Calculated properties

* LiAg2 (space group P-3m1), (0001) surface, 6.8 Å film: RPBE work function Φ 3.97 eV
* (11-20)-oriented NiAuSb₂ surface (space group P-3m1, no. 164), film thickness 6.3 Å: optB88-vdW work function Φ 4.74 eV
* (1 0 0)-oriented NbTaCN surface (space group Pmm2, no. 25), film thickness 7.8 Å: DFT (PBEsol) work function Φ 3.94 eV
* (1 1 0)-oriented CrWN₂ surface (space group I4mm, no. 107), film thickness 5.9 Å: DFT-LDA (remark: doubtful) work function Φ 4.37 eV
* indium bismuthide, (100)-oriented film, thickness ≈ 12 Å, Sb substituted for the outermost Bi: DFT (PBEsol) work function Φ 4.28 eV
* MoN (space group P63/mmc), (11-20) surface, 4.3 Å film: vdW-DF-cx work function Φ 4.03 eV; vs lab value: MoN (phase not stated): work function 5.33 eV (capacitor top electrode material)
* ZrMoSe2Te2 (space group Pm), sheet, 1 layer: DFT-LDA work function Φ 5.05 eV
* Nb₂InScS₄Se₄ (space group Cm, no. 8), free-standing 2D crystal, number of layers: 2: vdW-DF-cx (remark: doubtful) work function Φ 5.49 eV
* Ta2W (space group Fmmm), (100) surface, 6.4 Å film: DFT (PBEsol) work function Φ 4.04 eV
* 2H-niobium disulphide (space group P6₃/mmc, no. 194), free-standing 2D crystal, number of layers: 4: DFT-LDA work function Φ 6.35 eV
* (0 1 0)-oriented Ni₂Pd₃PtSi₃ surface (space group Amm2, no. 38), film thickness 10.6 Å: DFT (PBEsol) work function Φ 4.78 eV
* 1T-platinum diselenide, free-standing 2D crystal, number of layers: 4: DFT (PBE) (remark: doubtful) work function Φ 4.64 eV
* (11-20)-oriented Cr₂NCl surface (space group P3m1, no. 156), film thickness 7.8 Å: DFT (PBEsol) (remark: doubtful) work function Φ 4.64 eV
* Sn₂TeSSe₂ (space group P2/m, no. 10), free-standing 2D crystal, 1-layer-thick film: optB88-vdW (remark: doubtful) work function Φ 5.07 eV
* Mn2CoPd (space group P4/mmm), (110) surface, 6.2 Å film: DFT (r2SCAN) work function Φ 4.45 eV
* ZrMoS4 (space group Pmmn), sheet, 1 layer: DFT-LDA work function Φ 6.36 eV
* (1 1 0)-oriented IrRu surface (space group P4/mmm, no. 123), film thickness 9.5 Å: DFT (PBE) work function Φ 5.22 eV
* (0 1 0)-oriented Ni₂GeSi surface (space group Pmc2₁, no. 26), film thickness 11.2 Å: DFT (PBE) work function Φ 4.41 eV
* (0 1 0)-oriented FeCo surface (space group Cmmm, no. 65), film thickness 8.0 Å: DFT (PBEsol) work function Φ 5.03 eV
* (0 1 0)-oriented IrRuGe₂ surface (space group Pmn2₁, no. 31), film thickness 5.9 Å: DFT (PBEsol) work function Φ 4.99 eV
* (1 1 0)-oriented CsCl-type AgLi surface, film thickness 8.9 Å: r2SCAN+D3(BJ) work function Φ 3.40 eV
* (11-20)-oriented Al₃ZnC₃ surface (space group R3m, no. 160), film thickness 6.8 Å: DFT (r2SCAN) work function Φ 4.95 eV
* (1 0 0)-oriented ZnMg surface (space group Pmmn, no. 59), film thickness 6.2 Å: DFT (PBE) work function Φ 3.30 eV
* (1 1 0)-oriented AlGaTi₂ surface (space group Pmmm, no. 47), film thickness 4.6 Å: DFT (PBE) work function Φ 4.30 eV
* Tl (space group Im-3m), (111) surface, 9.2 Å film: DFT (PBEsol) work function Φ 3.44 eV; vs lab value: Tl (β, Im-3m): work function 3.78 eV (polycrystal, 533 K, photoemission)
* HfSbCl (space group P3m1, no. 156), free-standing 2D crystal, number of layers: 2: PBE+D3(BJ) (remark: doubtful) work function Φ 3.90 eV
* (1 0 0)-oriented Ni₆Pt surface (space group C2/m, no. 12), film thickness 14.9 Å: DFT (PBEsol) work function Φ 4.82 eV
* 1T-NiTe2 (space group P-3m1), (10-10) surface, 10.0 Å film: r2SCAN+rVV10 work function Φ 4.93 eV; vs lab value: NiTe2 (P-3m1): work function 4.5 eV (single crystal, (0001) face, 300 K, low-energy cutoff in two-photon photoemission)
* (11-20)-oriented WC-type niobium mononitride surface (space group P-6m2, no. 187), film thickness 8.8 Å: DFT (PBEsol) work function Φ 4.16 eV; vs lab value: NbN (phase not stated): work function 3.92 eV
* (1 0 1)-oriented NiMo surface (space group P4/mmm, no. 123), film thickness 12.8 Å: DFT (PBE) work function Φ 4.84 eV
* (0 0 1)-oriented Co₂GeSi surface (space group P2₁, no. 4), film thickness 13.5 Å: DFT (PBEsol) work function Φ 4.60 eV
* (1 1 0)-oriented Al₂CuCo surface (space group Cmme, no. 67), film thickness 6.4 Å: DFT (PBE) work function Φ 4.69 eV